Calculated properties

When ZnSnO3 (R32) is calculated with GW (G₀W₀@PBE), the computed smallest direct gap is 2.489 eV. Experimentally, ZnSnO3 (R-3) has an optical gap of 3.7 eV (at an unstated temperature, by optical absorption).

We ran optB88-vdW on WTeMo2O12 (Cm) (-1% biaxial strain in the (001) plane) and found that its energy difference ΔE with respect to the unstrained lattice is 3.013 meV atom⁻¹ and its ⟨σ∥⟩ (tension positive) is -3.430 GPa.

We ran PBE+D3(BJ) on Ga2SeS (P-3m1) (remark: without LO-TO splitting) and found that its top zone-centre optical mode is 336 1/cm. Experimentally, GaSe0.5S0.5 (alloy, layered hexagonal, P63/mmc) has a highest zone-centre phonon of 340 cm⁻¹ (Raman spectroscopy).

When ordered Ga0.5Al0.5P (P3m1) (P3m1 order with 12% unlike pairs) is calculated with PET-OMat-S (machine-learned potential), the volume is 20.9 Å^3/atom.